Formula & Symmetry & Method & Volume [Å³/atom] & experiment \\
\hline
Sr12Mn6O23 (strontium manganese oxide) & P-1, No. 2 & r²SCAN+U & 13.3 & - \\
Zr3AgO (zirconium silver oxide) & Pm-3m, No. 221 & DFT-r2SCAN & 17.6 & - \\
intermetallic ScMgZn17 & R3m, No. 160 & DFT-r2SCAN & 15.1 & - \\
intermetallic CaMg3Cu2 & P6/mmm, No. 191 & DFT-r2SCAN & 20.8 & - \\
K4Cm2(CO3)3F4 & C2, No. 5 & DFT-r2SCAN & 14.9 & - \\
intermetallic Ti2RhPd2 & Cmcm, No. 63 & DFT-r2SCAN & 15.1 & - \\
Ba3Zn3Al & Cmcm & DFT-r2SCAN & 31.2 & - \\
NiSb2 (nickel antimonide) & Pnnm, No. 58 & DFT-r2SCAN & 21.1 & volume = 20.95 Å³/atom (diffraction) \\
MgZr6O12 & R-3 & DFT-r2SCAN & 11.7 & - \\
Rb3Na2PuF9 (rubidium sodium plutonium fluoride) & P-3m1, No. 164 & DFT-r2SCAN & 17.9 & - \\
LaTe2 (lanthanum telluride) & Pma2, No. 28 & r²SCAN+rVV10 & 32.0 & LaTe2 (P4/nmm): volume = 31.74 Å³/atom (diffraction) \\
Y3Ag4SnS8 (yttrium silver tin sulfide) & R-3m, No. 166 & DFT-r2SCAN & 21.2 & - \\
YNpBr6 (yttrium neptunium bromide) & C2, No. 5 & r²SCAN+rVV10 & 35.9 & - \\
Cs3Cd2Cl7 (cesium cadmium chloride) & I4/mmm, No. 139 & r²SCAN+rVV10 & 31.0 & - \\
RbAg2TeBr8 & P-1, No. 2 & r²SCAN+rVV10 & 31.4 & - \\
Fe4Ni15Ge (iron nickel germanide) & P4/mmm, No. 123 & DFT-r2SCAN & 10.9 & - \\